Simulation summary

Calculations on Si4CSn3 [Pm] with AM05 yield an atomic volume of 23.1 Å3/atom.

Calculations on rhombohedral Sn2STe [R-3m] with PET-OMat-S (machine-learned potential) yield an atomic volume of 28.7 Å3/atom.

Calculations on cubic Mn-Co compound Mn3Co [Pm-3m] with PET-OMat-S (machine-learned potential) yield an atomic volume of 11.1 Å3/atom.

With GGA-PBEsol, we obtain for rhombohedral indium gallium telluride InGaTe2 [R-3m] an atomic volume of 26.8 Å3/atom.

With AM05, we obtain for thiospinel LiTi2S4 an atomic volume of 18.3 Å3/atom.

Calculations on cubic iron [Fm-3m] with GGA-PBEsol (remark: doubtful) yield an atomic volume of 10.0 Å3/atom. In the lab, Fe (Fm-3m) shows a volume of 11.58 Å³/atom (diffraction).

Calculations on MgZnGe2O6 [R3] with RPBE yield an atomic volume of 10.6 Å3/atom.

Calculations on trigonal PdTeSe [P3m1] with PET-OMAD-S (machine-learned potential) yield an atomic volume of 21.3 Å3/atom.

With GGA-PBE, we obtain for orthorhombic In3AlAs2PSb [Amm2] an atomic volume of 28.7 Å3/atom.

Calculations on cubic Sn4TeSe3 [Pm-3m] with GGA-PBE yield an atomic volume of 29.1 Å3/atom.

With DFT-LDA, we obtain for cubic Li-Mg compound Li3Mg [Fm-3m] an atomic volume of 18.9 Å3/atom.

Calculations on monoclinic Ge2BiSbTe5 [Cm] with GGA-PBE yield an atomic volume of 33.4 Å3/atom.

With r²SCAN, we obtain for bct indium an atomic volume of 26.3 Å3/atom. As measured, it has a volume of 26.02 Å³/atom (diffraction).

With GGA-PBEsol, we obtain for orthorhombic hafnium vanadium oxide HfVO4 [Cmmm] an atomic volume of 11.1 Å3/atom.

With LAK, we obtain for NaCl-type sodium bromide an atomic volume of 26.2 Å3/atom. As measured, NaBr (Fm-3m) has a volume of 26.65 Å³/atom (305 K, diffraction).

With GGA-PBEsol, we obtain for cubic sodium iodide [Fm-3m] an atomic volume of 32.7 Å3/atom. Experimentally, it has a volume of 33.90 Å³/atom (diffraction).